First-principles data

LDA run on FeGeSi (space group Fmmm), biaxially strained by +1.5% in the (001) plane finished: magnetization M = 0.00 Bohr magnetons per atom
PBE run on InAlO₃ (space group P6₃/mmc), at p = 6 GPa finished: mean atomic volume = 10.9 Å³/atom
LDA run on BaMg2Bi2 (space group P-3m1) finished: mean atomic volume = 32.5 Å³/atom; vs experiment: volume 33.63 Å³/atom (diffraction)
PET-OMAD-S (machine-learned potential) run on ordered In₀.₂₅Ga₀.₇₅P₀.₇₅As₀.₂₅ (space group P3m1) finished: elastic modulus C44 = 31.59 GPa, Poisson's ratio (Voigt–Reuss–Hill average) = 0.272, Vickers hardness HV from an empirical formula = 5.640 GPa, longitudinal sound speed in the polycrystalline material = 5.077 km/s, isotropic aggregate VS = 2.841 km/s, elastic Debye temperature θD = 335.7 K
PET-OMat-S (machine-learned potential) run on ordered Mg₀.₄Zn₀.₆S₀.₈Se₀.₂ (space group R3m) finished: elastic modulus C44 = 19.88 GPa
PBEsol run on ordered AlAs₀.₅Sb₀.₅ (space group P4̄m2), [110] axis strained uniaxially by -1% finished: softest optical mode frequency at q = 0 (negative if unstable) = 73.27 cm-1
PBE+D3(BJ) run on WSSe (space group Cm), [010] axis strained uniaxially by +3% finished: calculated Eg = 0.85 eV; vs experiment: WSSe (P3m1): optical gap 1.84 eV (film, 1 layer, photoluminescence band centre)
MACE-MPA-0 (machine-learned potential) run on ordered GaAs₀.₅Sb₀.₅ (space group Pmm2), biaxially strained by -2.4% in the (100) plane finished: total energy per atom referenced to zero strain = 10.49 meV atom⁻¹, average in-plane normal stress (+ tensile, − compressive) = -2.676 GPa
CHGNet 0.3.0 (machine-learned potential) run on ScFeGe (space group P6̄2m), [0001] axis strained uniaxially by -1.6% finished: mean atomic volume = 15.9 Å³/atom
HSEsol run on TiSSe, isolated sheet, cell parameters taken from SnSSe finished: calculated minimum direct band gap = 1.064 eV
PBE run on magnesiochromite (MgCr₂O₄) (remark: not the ground state) finished: max. atomic spin moment ms = 2.454 μB; vs experiment: ordered moment 2.2 μB (spinel, for Cr)
PBE run on RbNbO3 (space group P4mm) finished: mean atomic volume = 16.9 Å³/atom; vs experiment: RbNbO3 (P-1): volume 17.27 Å³/atom (diffraction)
PBE run on Hg₂AsCl (space group P3m1) finished: a-axis length = 4.543 Å, cell parameter along the c axis = 7.253 Å, ρ_calc = 6.553 g/cm^3, average nearest-neighbor distance = 2.671 Å
SevenNet-l3i5 (machine-learned potential) run on WNbAl₁₀ (space group P312) finished: mean atomic volume = 15.8 Å³/atom
PET-OMat-S (machine-learned potential) run on HfSnS₄ (space group P2₁/m), cell parameters taken from HfTiS₄ (remark: without LO-TO splitting) finished: maximum zone-center phonon frequency (no LO-TO splitting) = 361 cm-1
MACE-MPA-0 (machine-learned potential) run on Sr₂TiSnO₆ (space group P4/mmm), [100] axis strained uniaxially by +1% finished: mean atomic volume = 13.1 Å³/atom
PET-OMat-S (machine-learned potential) run on MnPt₃Ni₂ (space group P2/m) finished: softest optical mode frequency at q = 0 (negative if unstable) = 71.91 cm-1
MACE-MPA-0+D3(BJ) (machine-learned potential) run on beta-GaS, biaxially strained by +1% in the (0001) plane finished: total energy per atom referenced to zero strain = 1.953 meV atom⁻¹, average in-plane normal stress (+ tensile, − compressive) = 1.366 GPa
PBEsol run on Cd₃PSb (space group Cmme) (remark: doubtful) finished: electronic density of states near the Fermi level (within about 0.2 eV) = 0.275 states/eV per atom
WC run on ScAgSTe (space group Pmm2) finished: mean atomic volume = 22.3 Å³/atom
HSE06@PBE run on Cd2In2O5 (space group P63/mmc), on the lattice of Zn2In2O5 finished: calculated Eg = 1.76 eV
EAM (force field) run on TiMg (space group R-3m) finished: mean atomic volume = 19.6 Å³/atom
PBEsol run on rock-salt NiO (remark: not the ground state) finished: bulk modulus = 178 GPa; vs experiment: bulk modulus 199 GPa (bunsenite, isothermal, XRD compression)
rSCAN run on WC-type CrC finished: mean atomic volume = 8.2 Å³/atom
HSE06 run on wolframite NiWO₄ finished: magnetization M = 0.33 Bohr magnetons per atom
RPBE run on ordered PtNiSi₀.₅Ge₁.₅ (space group Pm), [010] axis strained uniaxially by +1.2% finished: electronic density of states near the Fermi level (within about 0.2 eV) = 0.323 states/eV per atom
LDA run on Mn₂PdSSe₂ (space group P3m1) finished: electronic density of states near the Fermi level (within about 0.2 eV) = 0.508 states/eV per atom, spin polarization near the Fermi level = 12.13 %, max. atomic spin moment ms = 3.732 μB
PBEsol run on MgNb2O6 (space group P42/mnm), -0.5% biaxial strain in the (001) plane finished: a-axis length = 4.699 Å, cell parameter along the c axis = 9.180 Å, ρ_calc = 5.015 g/cm^3, average nearest-neighbor distance = 1.985 Å, minimum first-shell distance around Nb = 1.972 Å, maximum first-shell bond length around niobium = 1.989 Å; vs experiment: unstrained MgNb2O6 (magnocolumbite, Pbcn): density 4.99 g/cm³
PET-MAD-S 1.6 (machine-learned potential) run on Sn6GeSi9 (space group R3m) finished: mean atomic volume = 25.5 Å³/atom
SevenNet-l3i5 (machine-learned potential) run on NaMgNdHg (space group F4̄3m) (remark: not the ground state) finished: mean atomic volume = 27.1 Å³/atom
PBE run on Ta₄AlC₃ (space group P6₃/mmc), +2.4% (0001) biaxial strain, out-of-plane dimension fixed finished: electronic density of states near the Fermi level (within about 0.4 eV) = 0.308 states/eV per atom
PET-OMat-S (machine-learned potential) run on Co5PtNi4 (space group P3m1) finished: heat of formation = 0.03 eV/atom